Computed values

At the r²SCAN+rVV10 level, chalcopyrite ZnSnAs2 (#122) shows an average volume per atom of 25.0 Å3/atom. When ZnSnAs2 (I-42d) is measured, the volume is 25.04 Å³/atom (diffraction).
According to DFT (r2SCAN), a neutral cadmium-site vacancy (VCd) in Cd3Zn7Al4Se15 (#8) (Cd-rich conditions) has an energy of formation of 0.81 eV.